## ordered HgSe0.5Te0.5 (P3m1)
rev-vdW-DF2 results
theoretical bandgap energy: 0.00 eV

## La1 O7 Si2 Y1 (C2)
HSE06@PBE results
theoretical bandgap energy: 6.72 eV

## C1 Ge3 Ru4 (R3), uniaxial strain ε = +1% along [0001]
PBE results
atomic volume: 14.0 Å³/atom

## F1 La1 Te1 (P4/nmm)
PET-MAD-S 1.6 (machine-learned potential) results
remark: without LO-TO splitting
highest optical phonon frequency at Γ: 258 cm⁻¹

## Ge1 Si11 (Pmm2)
HSE06 results
theoretical Eg (direct): 1.325 eV

## Co1 Ni2 Pt1 (R-3m)
PBEsol results
density: 12.97 g/cm3
average distance from each atom to its closest neighbor: 2.468 Å
unit-cell parameter a: 2.591 Å
lattice constant c: 24.54 Å
average distance from the Co site to its 12 nearest neighbors: 2.509 Å

## Cu1 In1 Te2 (R-3m)
PBEsol results
wavenumber of the lowest-lying optical phonon at the Brillouin zone centre (negative if imaginary): 55.38 cm⁻¹

## CsCl-type ScPt
PET-OMAD-S (machine-learned potential) results
atomic volume: 17.3 Å³/atom
lab value: volume 17.45 Å³/atom (diffraction)

## β1-NiZn, (001)-plane biaxial strain: -0.8%
PET-OMAD-S (machine-learned potential) results
atomic volume: 11.4 Å³/atom
lab value: unstrained NiZn (P4/mmm): volume 12.19 Å³/atom (diffraction)

## As1 Nb4 P5 Ta2 (Cm)
PET-MAD-S 1.6 (machine-learned potential) results
formation energy from the elements: -1.03 eV per atom

## 3C-SiC (F-43m), +2% biaxial strain in the (111) plane, other dimensions held
LDA results
average high-frequency dielectric constant: 7.095
direction-averaged n(0): 2.664
birefringence (ne − no): -0.032
lab value: unstrained SiC (3C, F-43m): electronic permittivity 6.52; unstrained SiC (hexagonal (synthetic moissanite), P63mc): size of the birefringence 0.043 (single crystal, at 589 nm); unstrained SiC (β, F-43m): refractive index 2.576 (polycrystal, at 1152 nm, CVD)

## ordered Mg0.75Zn0.25O (Pmm2)
PBEsol results
wavenumber of the lowest-lying optical phonon at the Brillouin zone centre (negative if imaginary): 90.80 cm⁻¹
average high-frequency dielectric constant: 3.396
direction-averaged n(0): 1.843

## HfSn3O8 (Immm)
PBE results
atomic volume: 12.7 Å³/atom

## Mn1 Pt1 Te2 (P-3m1)
SCAN results
total magnetic moment per atom: 0.00 μB per atom

## C3 Hf1 Mo1 Ta1 (P-3m1), ε = -2.25% along [11-20], all other strain components zero
WC results
mean density of states in a window of roughly ±0.4 eV centred on EF: 0.343 states/eV per atom

## GaAlNP (R3m)
PBE0 results
theoretical Eg (direct): 0.896 eV